{"compound": "Pb2HfRuO6", "space_group": "I4mm, no. 107", "method": "r²SCAN", "remark": "doubtful: it includes the strain energy of another functional's geometry", "formation energy [eV per atom]": -2.0}
{"compound": "TiW2NbO8", "space_group": "Cmm2, no. 35", "method": "PBE", "DOS within ~0.4 eV of E_F [states/eV per atom]": 0.379}
{"compound": "vacancy-ordered double perovskite Cs2TeCl6", "space_group": "Fm-3m", "method": "r²SCAN", "volume per atom [Å^3/atom]": 33, "experiment": "volume = 31.65 Å³/atom (diffraction)"}
{"compound": "MoTiTe4", "space_group": "P4/mmm, no. 123", "system": "-1.5% (001) biaxial strain", "method": "HSE06", "total magnetic moment per atom [μB/atom]": 0.5}
{"compound": "HfNbC2", "space_group": "Fd-3m", "method": "r²SCAN", "DOS within ~0.4 eV of E_F [states/eV per atom]": 0.287}
{"compound": "Y2PF3", "space_group": "Cmmm, no. 65", "system": "under an applied pressure of 2 GPa", "method": "PBEsol", "effective mass of electrons [m_e]": 0.89}
{"compound": "SrCaSn2O6", "space_group": "P4/mmm, no. 123", "method": "TASK", "remark": "doubtful", "hole conductivity effective mass (directional harmonic mean) [m_e]": 0.985}
{"compound": "OsAl2", "space_group": "I4/mmm, no. 139", "system": "-1.6% (001) biaxial strain", "method": "PET-OMAD-S (machine-learned potential)", "E(ε) − E(0) [meV/atom]": 7.533, "mean in-plane stress (negative in compression) [GPa]": -5.590}
{"compound": "In2Ga2As3Sb", "space_group": "Pm, no. 6", "system": "+3% biaxial (001) strain at constant perpendicular cell length", "method": "PET-MAD-S 1.6 (machine-learned potential)", "E(ε) − E(0) [meV/atom]": 18.17, "mean in-plane stress (negative in compression) [GPa]": 3.398}
{"compound": "ordered CdS0.6Se0.4", "space_group": "R3m, no. 160", "system": "-1.5% biaxial (11-20) strain at constant perpendicular cell length", "method": "PBEsol", "hole conductivity effective mass (directional harmonic mean) [m_e]": 0.235, "mean in-plane stress (negative in compression) [GPa]": -2.009}
{"compound": "Ga2S3", "space_group": "P-3m1, no. 164", "method": "LDA", "volume per atom [Å^3/atom]": 18, "experiment": "Ga2S3 (Cc): volume = 21.34 Å³/atom (294 K, diffraction)"}
{"compound": "NiAs-type NiTe", "method": "r2SCAN+rVV10", "formation energy [eV per atom]": -0.2, "experiment": "formation enthalpy = -8.52 kcal/mol (NiAs type, 298 K)"}
{"compound": "VW3Ge4Si4", "space_group": "Imm2, no. 44", "system": "under an applied pressure of 7.5 GPa", "method": "PBE", "distance from W to its farthest first-shell neighbor [Å]": 2.732, "change in cell volume [%]": -3.667}
{"compound": "Ga4N2PAs", "space_group": "Pm", "method": "PBE", "DOS within ~0.2 eV of E_F [states/eV per atom]": 0.104}
{"compound": "NaYO2", "space_group": "I4_1/amd, no. 141", "system": "in the unit cell of NaLuO2", "method": "MACE-MPA-0 (machine-learned potential)", "softest optical mode frequency at q = 0 (negative if unstable) [cm-1]": 96.42}
{"compound": "ZnSnO2", "space_group": "P4mm, no. 99", "method": "RPBE", "remark": "doubtful", "hole conductivity effective mass (directional harmonic mean) [m_e]": 1.098}
{"compound": "V3MoO6", "space_group": "R3, no. 146", "system": "in the unit cell of Nb3MoO6", "method": "LDA", "remark": "doubtful", "DOS within ~0.2 eV of E_F [states/eV per atom]": 0.386, "spin polarization near the Fermi level [%]": 23.21, "max. atomic spin moment m_s [Bohr magnetons]": 1.295}
{"compound": "PbGeO3", "space_group": "Cm, no. 8", "system": "[100] axis strained uniaxially by +1%", "method": "LDA", "E(ε) − E(0) [meV/atom]": 0.032, "uniaxial stress (tension positive) [GPa]": 0.436}
{"compound": "Ta3Al5", "space_group": "P4/mmm, no. 123", "method": "PET-OMAD-S (machine-learned potential)", "second-order elastic constant C44 [GPa]": 90.51, "Hill-averaged Poisson ratio": 0.272, "longitudinal sound velocity v_l (polycrystalline) [km/s]": 5.199, "polycrystalline shear wave velocity [km/s]": 2.909, "θ_D^el [K]": 382.5}
{"compound": "HfO2", "space_group": "P42/nmc", "system": "at 5 GPa", "method": "PBE", "remark": "doubtful", "low-frequency dielectric constant": 68, "experiment": "HfO2 (phase not stated) at ambient pressure: static permittivity = 25 (bulk value)"}
{"compound": "Al2NP", "space_group": "P-6m2, no. 187", "method": "MACE-MPA-0+D3(BJ) (machine-learned potential)", "remark": "doubtful: it relaxed to a cell whose proportions differ from the given one's by over 8%", "volume per atom [Å^3/atom]": 17}
{"compound": "Sr8Rh2Co3", "space_group": "P4mm", "method": "PBE", "formation energy [eV per atom]": 0.3}
{"compound": "K4TeO5", "space_group": "P-1, no. 2", "method": "SCAN", "theoretical E_g [eV]": 2.3}
{"compound": "SnGeS2", "space_group": "R-3m", "method": "MACE-MPA-0 (machine-learned potential)", "volume per atom [Å^3/atom]": 23}